SrCaAt4 (P2/m)
functional: r2SCAN+rVV10
volume: 47 Å³ per atom

NaCuAlF6 (P4mm)
functional: DFT-r2SCAN
volume: 12 Å³ per atom

Pb2TiTcO6 (C2/m)
functional: DFT-HSE06
volume: 12 Å³ per atom

AgTe3 (C2)
functional: DFT-r2SCAN
volume: 37 Å³ per atom
experiment: AgTe3 (R3m): volume = 28.44 Å³/atom (diffraction)